{"formula": "Mg2Cd2Zn3O7", "sg": "R3m", "case": "ε_biax = +2.4% in the (0001) plane", "xc": "PBE", "V/N [Å^3/atom]": 14.0}
{"formula": "ZnCNi3", "sg": "Pm-3m", "xc": "MACE-MPA-0 (machine-learned potential)", "V/N [Å^3/atom]": 10.6}
{"formula": "MgSnP2", "sg": "P3m1", "xc": "PBE", "V/N [Å^3/atom]": 25.7}
{"formula": "Zn2SbTaAs4", "sg": "Pmm2", "xc": "MACE-MPA-0 (machine-learned potential)", "V/N [Å^3/atom]": 25.5}
{"formula": "Na2LiScF6", "sg": "Fm-3m", "xc": "r2SCAN", "V/N [Å^3/atom]": 12.3}
{"formula": "Ti3GeO8", "sg": "Cmmm", "xc": "MACE-MPA-0+D3(BJ) (machine-learned potential)", "V/N [Å^3/atom]": 10.2}
{"formula": "ordered PbSe0.5Te0.5", "sg": "R-3m", "xc": "PBEsol", "V/N [Å^3/atom]": 30.6}
{"formula": "ordered Sc0.875Al0.125N", "sg": "C2/m", "case": "ε_[100] = -2.4%, uniaxial", "xc": "SevenNet-0 (machine-learned potential)", "V/N [Å^3/atom]": 11.0}
{"formula": "fcc copper", "xc": "LDA", "V/N [Å^3/atom]": 11.0, "experiment": "volume 11.81 Å³/atom (diffraction)"}
{"formula": "CuGeSeTe", "sg": "P4/mmm", "xc": "PBEsol", "V/N [Å^3/atom]": 20.5}
{"formula": "Ga6O", "sg": "R-3m", "xc": "r2SCAN", "V/N [Å^3/atom]": 20.5}
{"formula": "Cs4ZnHgCl8", "sg": "Pm", "xc": "SevenNet-l3i5 (machine-learned potential)", "remark": "doubtful: it relaxed to a cell whose proportions differ from the given one's by over 8%", "V/N [Å^3/atom]": 39.3}
{"formula": "Na3LiNb4O12", "sg": "C2", "case": "ε_biax = +0.75% in the (001) plane", "xc": "PBEsol", "V/N [Å^3/atom]": 13.6}
{"formula": "beta-tin elemental silicon", "xc": "PET-OMAD-S (machine-learned potential)", "V/N [Å^3/atom]": 15.0, "experiment": "Si (Fd-3m): volume 20.02 Å³/atom (diffraction)"}
{"formula": "elemental silver (Ag)", "sg": "C2/m", "case": "ε_biax = -1.2% in the (001) plane", "xc": "PBE", "V/N [Å^3/atom]": 17.6, "experiment": "unstrained Ag (Fm-3m): volume 17.05 Å³/atom (293 K, diffraction)"}
{"formula": "CaMnO2", "sg": "I41/amd", "xc": "LDA", "V/N [Å^3/atom]": 11.5}